Computed values

GaCu6Ge (space group P-6m2, hexagonal); LDA; formation energy per atom: -0.07 eV/atom
TiSi3Ge4 (space group Pm, monoclinic); r²SCAN; density: 4.346 g/cm3; nearest-neighbor distance averaged over all atoms: 2.416 Å; lattice parameter a: 5.475 Å; unit cell dimension b: 3.951 Å; c-axis lattice parameter: 7.539 Å; angle between the a and c axes of the conventional cell: 97.98 deg
ordered W1.5Mo1.5Sn0.5Ge0.5 (space group R3, rhombohedral), constrained to the Nb3Mo3SnGe lattice; r2SCAN+SOC; mean density of states in a window of roughly ±0.2 eV centred on EF: 0.502 states/eV per atom
L12 Ni3Ge; PBEsol+DMFT; maximum long-time d-shell magnetic moment in the paramagnetic phase: 0.082 μ_B; maximum equal-time d-shell moment: 1.005 μ_B; ratio of the quasiparticle effective mass to the band mass: 1.562
AlGa2P2Sb (space group Cm); GW (G0W0@HSE06); computed lowest direct bandgap: 1.740 eV
BiSbOS2 (space group P4/nmm), +1.5% biaxial strain in the (001) plane; rVV10 (remark: without LO-TO splitting); highest Γ-point phonon frequency: 448 cm^-1
Sc2In2YN5 (space group R-3m); GGA-PBEsol; formation energy per atom: -1.10 eV/atom
TlKH2Cl4 (space group I422, tetragonal); GGA-PBEsol; θD from the mean sound velocity: 177.4 K
GaCuNb4 (space group I422, tetragonal); r²SCAN; computed bandgap: 0.00 eV
YClBr2 (space group C2/m, monoclinic); rVV10; formation energy per atom: -2.28 eV/atom
In3Zn3Pt2PdZr3 (space group Imm2, orthorhombic); r²SCAN; density: 10.16 g/cm3; nearest-neighbor distance averaged over all atoms: 2.821 Å; lattice parameter a: 4.649 Å; unit cell dimension b: 13.96 Å; c-axis lattice parameter: 6.606 Å; mean separation ⟨d⟩ between platinum and its 8 closest neighbors: 2.849 Å
InZn2PN4 (space group I-4, tetragonal); PET-OMAD-S (machine-learned potential) (remark: without LO-TO splitting); highest Γ-point phonon frequency: 836 cm^-1
CdPb2S3 (space group P-3m1, trigonal); PET-OMat-S (machine-learned potential); isotropic shear modulus μ (Hill approximation): 20.52 GPa; Hill Young's modulus EH: 54.99 GPa; elastic stiffness constant C11: 79.28 GPa; elastic stiffness constant C12: 45.26 GPa; elastic stiffness constant C13: 45.13 GPa; elastic stiffness constant C33: 87.25 GPa
ordered Mg0.25Zn0.75O (space group R-3m, rhombohedral), under 2 GPa pressure; HSE06; computed bandgap: 3.43 eV; vs experiment: Mg0.25Zn0.75O (alloy, P63mc): band gap = 3.83 eV (film, optical absorption)
Sr2ScSbO6 (space group Fm-3m); HSE06+BSE; Eb^exc of the direct-exciton ground state: 0.538 eV; 589 nm refractive index with excitonic contributions included: 2.058
CuCa2 (space group I4/mmm, tetragonal); HSE06; computed bandgap: 0.00 eV
Mo6IrAl (space group Pm-3); r²SCAN; electron-phonon resistivity at 300 K: 86.1 micro-ohm cm
GaSb4As5 (space group Cm, monoclinic); HSE06; computed bandgap: 1.45 eV
baddeleyite-type hafnium oxide, under biaxial strain of -2% in the (010) plane; r²SCAN; E_strained − E_unstrained: 8.314 meV atom⁻¹; mean biaxial stress (tension positive): -5.661 GPa
WSrBa2O6 (space group Fm-3m, cubic); r2SCAN+D3(BJ)-ATM (remark: without LO-TO splitting); highest Γ-point phonon frequency: 856 cm^-1
Au4Ti (space group I4/m, tetragonal); BEEF-vdW; mean density of states in a window of roughly ±0.4 eV centred on EF: 0.841 states/eV per atom
SbAu3 (space group Pmmn, orthorhombic); HSE06; atomic volume: 19.8 Å³ per atom
pyrite-type silica (space group Pa-3, cubic), under 6 GPa pressure; PBE0 (remark: without LO-TO splitting); highest Γ-point phonon frequency: 859 cm^-1; vs experiment: SiO2 (P42/mnm) at ambient pressure: highest zone-centre phonon = 966.2 cm⁻¹ (Raman)
HfGeS (space group P4/nmm, tetragonal); r2SCAN+SOC (remark: doubtful); mean density of states in a window of roughly ±0.4 eV centred on EF: 0.093 states/eV per atom
TaTlCs2Se4 (space group I-42m, tetragonal); HSE06; highest Gamma-point phonon wavenumber of the calculated cell: 275.6 cm^-1
NbTiSr2O6 (space group I4/m, tetragonal); HSEsol; mean density of states in a window of roughly ±0.2 eV centred on EF: 0.188 states/eV per atom
ordered In0.6Ga0.4P0.4Sb0.6 (space group R3m, rhombohedral), [0001] axis strained uniaxially by +1%; GGA-PBEsol (remark: without LO-TO splitting); highest Γ-point phonon frequency: 307 cm^-1
Zr2ScAl (space group Pmm2, orthorhombic); SevenNet-l3i5 (machine-learned potential) (remark: doubtful: it relaxed to a cell whose proportions differ from the given one's by over 8%); isotropic shear modulus μ (Hill approximation): 21.68 GPa; Hill Young's modulus EH: 58.96 GPa; ν (Hill average): 0.359; longitudinal sound velocity vl (polycrystalline): 4.529 km/s; polycrystalline transverse sound velocity: 2.121 km/s; θD from the mean sound velocity: 254.1 K
RuTa3 (space group P4/mmm, tetragonal); r²SCAN; basal-plane ρλ: 11.02 10⁻¹⁶ Ω m²; bulk resistivity × MFP, c direction: 20.26 10⁻¹⁶ Ω m²
BaIrNiAs2 (space group I-4m2); SevenNet-0 (machine-learned potential); lowest optical phonon frequency at Γ (imaginary shown as negative): 47.53 cm^-1
Sb3AsNb4O16 (space group P1); MACE-MPA-0 (machine-learned potential); isotropic shear modulus μ (Hill approximation): 29.69 GPa; Hill Young's modulus EH: 73.79 GPa; ν (Hill average): 0.243; longitudinal sound velocity vl (polycrystalline): 4.140 km/s; polycrystalline transverse sound velocity: 2.413 km/s; θD from the mean sound velocity: 326.9 K
AlNaTe2 (space group R-3m, rhombohedral); GGA-PBEsol; elastic stiffness constant C33: 57.81 GPa; elastic stiffness constant C44: 18.73 GPa; ν (Hill average): 0.239; longitudinal sound velocity vl (polycrystalline): 3.807 km/s; polycrystalline transverse sound velocity: 2.228 km/s; θD from the mean sound velocity: 246.4 K